Simulation summary

hexagonal BaInO2Cl in P-6m2 | r²SCANh | calculated direct gap Eg^dir 3.63 eV | crystal density 4.61 g/cm^3 | energy above the lowest-energy combination of other phases 517 meV/atom
trigonal Lu2TeO6 in P312 | HSE | calculated direct gap Eg^dir 4.60 eV | crystal density 8.04 g/cm^3
trigonal BiCdSbO6 in P312 | HSE | calculated direct gap Eg^dir 2.50 eV
monoclinic Na2S2O6 in P2_1/c | GGA-PBE | calculated direct gap Eg^dir 5.18 eV
low cristobalite (SiO2) | HSE | calculated direct gap Eg^dir 7.51 eV; vs lab value: SiO2 (P42/mnm): optical gap = 8.75 eV (single crystal, 290 K, optical absorption threshold)
Na2CdSe2 in Cc | HSE | calculated direct gap Eg^dir 2.11 eV | crystal density 3.98 g/cm^3 | energy above the lowest-energy combination of other phases 5 meV/atom
monoclinic FeInO2(OH)2 in Cc | r²SCAN | calculated direct gap Eg^dir 1.98 eV
tetragonal Li2ZnSiS4 in I-4 | HSE | calculated direct gap Eg^dir 4.53 eV
buetschliite-type K2Mn(SeO3)2 | r²SCAN | calculated direct gap Eg^dir 3.26 eV
Na2LiAlAs2 in Ibam | HSE | calculated direct gap Eg^dir 2.28 eV
tetragonal Cs3CrCl5 in I4/mcm | GGA-PBE | calculated direct gap Eg^dir 0.48 eV
rhombohedral CsTaF6 in R-3 | HSE | calculated direct gap Eg^dir 8.74 eV | crystal density 4.40 g/cm^3 | energy above the lowest-energy combination of other phases -72 meV/atom
orthorhombic CaSnO3 in Pnma | HSE | calculated direct gap Eg^dir 4.29 eV
CaMoN2 in R3m | HSE | calculated direct gap Eg^dir 1.92 eV
triclinic CrVMoO7 in P-1 | r²SCAN+U | calculated direct gap Eg^dir 2.53 eV
Mg(IO3)2 in P21 | PBE0 | calculated direct gap Eg^dir 5.93 eV | calculated electronic band gap Eg with SOC included 5.86 eV | crystal density 4.49 g/cm^3 | energy above the lowest-energy combination of other phases -121 meV/atom
tetragonal Rb2LiYP2 in P-4m2 | r²SCAN | calculated direct gap Eg^dir 2.48 eV
trigonal SrZn2P2 in P-3m1 | HSE | calculated direct gap Eg^dir 1.79 eV; vs lab value: smallest direct gap = 1.89 eV (powder, diffuse reflectance)
orthorhombic YScSe3 in Pnma | HSE | calculated direct gap Eg^dir 2.34 eV
rhombohedral BiAl2AsO6 in R3 | r²SCAN | calculated direct gap Eg^dir 4.16 eV
LiZn2BO4 in Pc | HSE | calculated direct gap Eg^dir 4.77 eV
monoclinic BaBiTeS2 in Pm | HSE | calculated direct gap Eg^dir 0.74 eV
orthorhombic Rb2NaGaBi2 in Ibam | HSE | calculated direct gap Eg^dir 0.71 eV
cubic Ni7O8 in Fm-3m | r²SCAN+U+rVV10 | calculated direct gap Eg^dir 1.86 eV